MgCdSn2P2As2 (P1, No. 1); DFT (PBEsol); bulk modulus B 57 GPa
MgZnSSe (Pmm2, No. 25), under biaxial strain of +2% in the (001) plane; PBEsol on HSE06 bands + spin-orbit coupling (remark: doubtful); one-third of the trace of the electron mobility tensor at 300 K 322.9 cm²/(V s); average electron mobility μ_e parallel to the strain plane at 300 K 321.7 cm²/(V s); out-of-plane component of the electron mobility μ_n under in-plane strain (300 K) 325.3 cm²/(V s); orientation-averaged mobility of holes at 300 K 25.32 cm²/(V s); μ_h (strain-plane average, 300 K) 25.54 cm²/(V s); μ_p normal to the strained plane at 300 K 24.89 cm²/(V s)
Ba2SrInC (P4/mmm, No. 123), in the unit cell of Ba2SrInO; DFT (PBEsol); ρ_0λ along c 10.58 10⁻¹⁶ Ω m²
LiCd2GaS4 (I-42m), +3% biaxial strain in the (001) plane, other dimensions held; hybrid DFT (HSE06) (remark: without LO-TO splitting); highest phonon wavenumber at q = 0 (without LO–TO splitting) 322 cm-1
Ag2Se (P-3m1); vdW-DF-cx (remark: doubtful: it relaxed to a cell whose proportions differ from the given one's by over 8%); wavenumber of the lowest-lying optical phonon at the Brillouin zone centre (negative if imaginary) 59.44 cm-1
La2CuSi (Pmm2); hybrid DFT (HSE06); density of states N(E) averaged over approximately E_F ± 0.2 eV 0.578 states/eV per atom; Fermi velocity averaged over the Fermi surface 3.364 10⁵ m/s
ordered PtSe0.75S0.25 (I-42m, No. 121); DFT (PBEsol); bulk modulus B 126 GPa
hexagonal MnCoGe (P63/mmc), +3% uniaxial strain along [11-20]; HSE03; density of states N(E) averaged over approximately E_F ± 0.2 eV 0.378 states/eV per atom; near-E_F spin polarization -24.65 %; maximum spin magnetic moment on a single atom 3.986 Bohr magnetons; strain energy E_s 7.056 meV per atom; uniaxial stress (tension positive) 5.630 GPa; vs observed: MnCoGe (hexagonal Ni2In-type, P63/mmc): ordered moment = 2.4 μB (for Mn, NMR)
beta1-Cu3Al (Fm-3m, No. 225), uniaxially strained by +1.5% along [111]; AM05; density of states N(E) averaged over approximately E_F ± 0.2 eV 0.266 states/eV per atom; Fermi velocity averaged over the Fermi surface 11.74 10⁵ m/s; strain energy E_s 2.120 meV per atom; uniaxial stress (tension positive) 4.033 GPa
YNiB2 (Amm2, No. 38); hybrid DFT (HSE06); density of states N(E) averaged over approximately E_F ± 0.2 eV 0.353 states/eV per atom; Fermi velocity averaged over the Fermi surface 3.977 10⁵ m/s
ErCu4Zn (F-43m, No. 216); PET-OMat-S (machine-learned potential); longitudinal acoustic velocity (polycrystalline average) 4.197 km/s; transverse elastic wave velocity in the polycrystal 2.222 km/s; θ_D from the mean sound velocity 302.3 K
InB3P2As2 (Amm2, No. 38); hybrid DFT (HSE06) (remark: doubtful); calculated band gap E_g 0.53 eV
Cs2GeCl5I (I4mm, No. 107), (110)-plane biaxial strain: +1.5%, cell clamped out of plane; DFT (PBEsol) (remark: without LO-TO splitting); highest phonon wavenumber at q = 0 (without LO–TO splitting) 297 cm-1
HfV2C (Cmmm, No. 65); DFT (LDA); ΔE_f -0.37 eV per atom
TiRhPtIn (I-4m2), on the lattice of ScRhPtIn; DFT (r2SCAN) (remark: doubtful); Drude plasma frequency for light polarized in the basal plane 1.887 eV; product of resistivity and electron mean free path in the ab plane 35.65 10⁻¹⁶ Ω m²
Hg7S5Se2 (R3m, No. 160); DFT (r2SCAN); wavenumber of the lowest-lying optical phonon at the Brillouin zone centre (negative if imaginary) 13.94 cm-1
Ti3Zn2Ga (P4/mmm, No. 123), under biaxial strain of -1.5% in the (001) plane; r2SCAN+SOC; density of states N(E) averaged over approximately E_F ± 0.2 eV 0.897 states/eV per atom; strain energy E_s 2.817 meV per atom; mean in-plane stress σ_∥ (positive = tensile) -2.099 GPa
CsBe4P3 (P4/mmm); DFT (LDA); calculated band gap E_g 0.74 eV
Ni2Ge (P-62m); r2SCAN-L (remark: doubtful: it includes the strain energy of another functional's geometry); ΔE_f -0.24 eV per atom; vs observed: Ni2Ge (Pnma): formation enthalpy = -26.3 kcal/mol, or -0.38 eV/atom (298 K)
PdNi2Zn3 (P4/mmm, No. 123); vdW-DF3-opt1; calculated band gap E_g 0.00 eV
Ti2Ge3C5 (R3m); PET-OMAD-S (machine-learned potential); volume per atom 12.3 A^3/atom
Ru2NiAl3 (P-3m1, No. 164), under biaxial strain of +1.5% in the (0001) plane; vdW-DF3-opt2; density of states N(E) averaged over approximately E_F ± 0.2 eV 0.243 states/eV per atom; strain energy E_s 7.115 meV per atom; mean in-plane stress σ_∥ (positive = tensile) 5.782 GPa
Mo4S3SeTe4 (P3m1, No. 156), (0001)-plane biaxial strain: +1.6%, cell clamped out of plane; rVV10; wavenumber of the lowest-lying optical phonon at the Brillouin zone centre (negative if imaginary) 13.85 cm-1
ZrInSeS (R3m, No. 160); DFT (LDA) (remark: doubtful: it includes the strain energy of another functional's geometry); ΔE_f -1.14 eV per atom
CuGaSn2O6 (R3); DFT (r2SCAN); volume per atom 11.3 A^3/atom
NaNiCl3 (R-3); HISS; bulk modulus B 35 GPa
YZrSnC (P-3m1, No. 164), in the unit cell of ScZrSnC; hybrid DFT (HSE06); calculated band gap E_g 0.00 eV
PtCu4 (I4/m, No. 87); hybrid DFT (HSE06); wavenumber of the lowest-lying optical phonon at the Brillouin zone centre (negative if imaginary) 126.5 cm-1
ordered In0.5Al0.5Sb (R3m, No. 160); DFT (r2SCAN) (remark: without LO-TO splitting); highest phonon wavenumber at q = 0 (without LO–TO splitting) 319 cm-1
Cu2In (R3m, No. 160), in the unit cell of Ag2In; r2SCAN+D3(BJ)-ATM; density of states N(E) averaged over approximately E_F ± 0.2 eV 0.357 states/eV per atom; direction-averaged ω_p 7.790 eV; Drude plasma frequency for light polarized in the basal plane 7.911 eV; Drude plasma frequency for light polarized along c 7.544 eV; ρ_0λ averaged over transport directions 9.480 10⁻¹⁶ Ω m²; product of resistivity and electron mean free path in the ab plane 9.135 10⁻¹⁶ Ω m²
ordered Sn0.3Si0.7 (I-4m2, No. 119); DFT (r2SCAN) (remark: without LO-TO splitting); highest phonon wavenumber at q = 0 (without LO–TO splitting) 465 cm-1
TiRhCu2 (P4/nmm, No. 129); MACE-MPA-0 (machine-learned potential); volume per atom 13.8 A^3/atom